## Ta2Mo2S5Te3 (Cm, #8)
r2SCAN+D3(BJ)-ATM results
remark: doubtful
DOS within ~0.4 eV of E_F: 0.427 states/eV per atom

## NiS (nickel monosulfide) (Fm-3m, #225)
GGA-PBE results
DOS within ~0.4 eV of E_F: 0.680 states/eV per atom
largest local spin magnetic moment μ_spin: 0.333 μB
expt.: NiS (P63/mmc): ordered moment 1.45 μB (powder, for Ni, 4.2 K, neutron diffraction)

## Pt6CoNiSi8 (Cm, #8)
GGA-PBE results
DOS within ~0.4 eV of E_F: 0.270 states/eV per atom

## TaNb2C3 (C2/m), C2/m order
PBEsol+SOC results
DOS within ~0.4 eV of E_F: 0.357 states/eV per atom

## TaSi3C4 (P3m1, #156), ε_[11-20] = +3%, uniaxial
GGA-PBE results
DOS within ~0.4 eV of E_F: 0.153 states/eV per atom
energy difference ΔE with respect to the unstrained lattice: 11.29 meV atom⁻¹
axial stress under uniaxial loading (tensile positive): 10.42 GPa

## Pb3Si5C4 (P3m1, #156), under 12 GPa pressure
DFT-LDA results
DOS within ~0.4 eV of E_F: 0.198 states/eV per atom

## Ti2Cr2AlN3 (P6_3mc, #186), (0001)-plane biaxial strain: -4.5%, cell clamped out of plane
optB88-vdW results
DOS within ~0.4 eV of E_F: 0.624 states/eV per atom

## HfZrTi2N4 (F222, #22)
LAK results
DOS within ~0.4 eV of E_F: 0.390 states/eV per atom

## WVO4 (Pmn2_1, #31), biaxially strained by +1.5% in the (010) plane
GGA-PBE results
DOS within ~0.4 eV of E_F: 0.451 states/eV per atom
near-E_F spin polarization: 38.77 %
largest local spin magnetic moment μ_spin: 1.582 μB
energy difference ΔE with respect to the unstrained lattice: 4.079 meV atom⁻¹
average in-plane stress (tensile positive): 4.368 GPa

## CsCl-type MnHg (Pm-3m), -3% biaxial strain in the (111) plane
GGA-PBE results
DOS within ~0.4 eV of E_F: 0.606 states/eV per atom
largest local spin magnetic moment μ_spin: 3.740 μB
energy difference ΔE with respect to the unstrained lattice: 18.93 meV atom⁻¹
average in-plane stress (tensile positive): -5.712 GPa
expt.: unstrained MnHg (Pm-3m): ordered moment 3.7 μB (powder, for Mn, neutron diffraction)

## LiAuSb (P4/nmm)
DFT-LDA results
DOS within ~0.4 eV of E_F: 0.455 states/eV per atom
total energy with respect to the F-43m-ordered phase: 130.1 meV atom⁻¹

## Co2Ni3Si10 (Immm, #71)
GGA-PBEsol results
DOS within ~0.4 eV of E_F: 0.168 states/eV per atom